MgP2 (space group Pna21) | Boltzmann equation in r2SCAN | ratio of coherence conductivity κ_c to total lattice thermal conductivity κ_L at 300 K (BTE with the r2SCAN functional): 0.97 % | max/min LTC anisotropy at 300 K (DFT-r2SCAN + BTE): 1.39 | minimum principal component of κ_ph(300 K) from the BTE at the r²SCAN level: 10.81 W/m-K | average relative linewidth ⟨Γ/ω⟩ at 300 K from the r2SCAN phonon Boltzmann equation: 0.92 % | r²SCAN-calculated mean κ_ph at 300 K: 12.6 W/m-K
Cr2Rh4Ga7 (space group R-3m) | DFT (r2SCAN) | average volume per atom: 14 Å³/atom
orthorhombic Ga2GeN4Zn (space group Cmc2_1, orthorhombic), temperature: 300 | hybrid DFT (HSE06) | phonon thermal conductivity along c at 300 K from Boltzmann transport calculations with the HSE06 hybrid functional: 104.15 W/m-K
MgAl2S4 (space group R-3m) | r2SCAN+rVV10 | theoretical density: 2.39 g/cm³ | formation energy with respect to competing phases: 38 meV/atom | E_coh: 4.46 eV atom⁻¹
CdP (space group Pbca) | r2SCAN+rVV10 | calculated energy gap: 0.8 eV
Th3Sb4 (space group I-43d) | HSEsol | calculated direct gap E_g^dir: 0.59 eV | theoretical density: 9.66 g/cm³ | formation energy with respect to competing phases: -107 meV/atom
GeAs2Te4 (space group C2/m) | r2SCAN+rVV10 | theoretical density: 6.06 g/cm³ | formation energy with respect to competing phases: 15 meV/atom | E_coh: 2.90 eV atom⁻¹; vs experimental value: GeAs2Te4 (trigonal, R-3m): density = 6.26 g/cm³ (X-ray density)
tetragonal As2Ni4Sc (space group P4_2/mnm, tetragonal) | DFT (r2SCAN) | r2SCAN electron-phonon resistivity at 300 K in the lowest-resistivity direction: 21.44 μΩ-cm | ratio of the largest to the smallest principal resistivity calculated with r2SCAN: 2.50 | phonon contribution to the electrical resistivity at 77 K (Ziman formula): 5.32 μΩ-cm | r2SCAN relative temperature coefficient of the electron-phonon resistivity, d(ln ρ)/dT, at 300 K: 0.365 % per K | Drude relaxation time at 300 K (r2SCAN): 15.8 fs | intraband plasma energy at the r2SCAN level: 2.94 eV
rhombohedral FeIrMg2O6 (space group R3, rhombohedral) | DFT (r2SCAN) | ΔE_f: -1.9 eV atom⁻¹
cubic Laves phase Fe2Pr | DFT (r2SCAN) | ΔE_f: 0.2 eV atom⁻¹
rhombohedral Al2CdO4(11-20) (space group R-3, rhombohedral) | DFT (r2SCAN) | surface energy γ: 1.2 J/m2
orthorhombic Ba3Cu26O16 (space group C222, orthorhombic), temperature: 300 | r2SCAN+U | r2SCAN+U BTE 4ph share of heat-carrying phonon scattering at T = 300 K: 21.7 % | thermal-conductivity-weighted median phonon mean free path Λ_50 at 300 K (Boltzmann transport, r2SCAN with Hubbard U): 8.5 nm
cubic BSb, carriers: electrons | a model fitted to full electron-phonon transport (PBEsol, on bands fitted to HSE06's, with spin-orbit coupling) | n-type PF_max (averaged over directions, model fitted to full electron-phonon matrix elements): 64 μW/(cm K²)
SrZnO2 (space group Pnma) | the Bethe-Salpeter equation (on r2SCAN's bands) | E_b^BSE (lowest singlet exciton): 0.334 eV | oscillator strength of the first bright exciton along its strongest polarization direction: 1.3 per nm³ | total oscillator strength per unit volume of the lowest-energy bright exciton: 0.44 per nm³ | energy difference ΔE between the first non-dark singlet state and the lowest singlet state: 14 meV | first bright exciton energy above S_1: 14 meV
Ba2Hg6ZrTi7O24 (space group R3) | r2SCANh | low-frequency dielectric constant: 59
rhombohedral CPb2S2Ta2 (space group R-3m, rhombohedral) | r2SCAN, from the Fermi surface | average plasma frequency: 4.99 eV
monoclinic CdInKSe3 (space group Cc, monoclinic), temperature: 300 | Boltzmann equation in r2SCAN+rVV10 | average lattice thermal conductivity at 300 K from the Boltzmann transport equation with r2SCAN: 0.48 W/m-K | minimum principal component of κ_ph(300 K) from the BTE at the r²SCAN level: 0.27 W/m-K | max/min LTC anisotropy at 300 K (DFT-r2SCAN + BTE): 2.17 | mean fractional phonon linewidth ⟨Γ/ω⟩ at T = 300 K from vdW-corrected r²SCAN: 4.3 % | off-diagonal share of the phonon thermal conductivity at 300 K (r2SCAN including dispersion interactions): 38 %
monoclinic Bi2Cs5PSn (space group P2_1/c, monoclinic), temperature: 300 | Boltzmann equation in r2SCAN+rVV10 | average lattice thermal conductivity at 300 K (r2SCAN+rVV10): 0.25 W/m-K | minimum principal component of κ_ph(300 K) from the BTE at the r²SCAN level: 0.21 W/m-K | max/min LTC anisotropy at 300 K (DFT-r2SCAN + BTE): 1.25 | average relative linewidth ⟨Γ/ω⟩ at 300 K from the r2SCAN phonon Boltzmann equation: 5.77 % | ratio of coherence conductivity κ_c to total lattice thermal conductivity κ_L at 300 K (BTE with the r2SCAN functional): 49.90 %
trigonal BiGeTe4(01-14) (space group P-3m1, trigonal) | DFT (r2SCAN) | surface energy γ: 0.2 J/m2
TiSn7O16 (space group Immm), (110) surface | DFT (r2SCAN) | surface energy γ: 1.4 J/m2
LiNbO3 (space group Pca21), window: 120 400 | DFT (r2SCAN) | Raman scattering efficiency of the strongest peak in the 120–400 cm⁻¹ range: 599.5 10⁻⁹ per cm and steradian | Raman efficiency summed over all non-longitudinal modes between 120 and 400 cm⁻¹: 4141.1 10⁻⁹ per cm and steradian | integrated intensity of the strongest Raman peak between 120 and 400 cm⁻¹ relative to the whole spectrum: 9 % | ω_max(Γ) without LO-TO splitting: 893 1/cm; vs experimental value: LiNbO3 (R-3): highest zone-centre phonon = 738 cm⁻¹ (powder, Raman scattering)
Nb5C4N (space group P-3m1) | DFT (r2SCAN) | shear modulus: 194 GPa | Young's modulus (Y): 482 GPa
tetragonal Au4Mg3ReTa4 (space group P4/mmm, tetragonal), spin-orbit: if heavy | the Boltzmann equation for a metal (on r2SCAN's electron-phonon coupling, with PBEsol's spin-orbit correction) | phonon contribution to the electrical resistivity at 300 K at the r2SCAN level, with any spin-orbit coupling (SOC) correction included: 40.54 μΩ-cm | phonon-limited resistivity along the most conductive direction at 300 K: 29.87 μΩ-cm | ρ_max/ρ_min over crystal directions: 4.75 | r2SCAN electron mean free path at 300 K, including any spin-orbit correction: 4.6 nm | electron transport relaxation time τ_tr at 300 K (Drude model, r2SCAN, incl. any SOC correction): 5.9 fs | ρ(300 K) for 8 nm × 8 nm wire (r2SCAN, SOC-corrected where applicable): 40.1 μΩ-cm
hexagonal Fe3GaTe2 (space group P6_3/mmc, hexagonal) | DFT (r2SCAN) | bulk modulus K: 33 GPa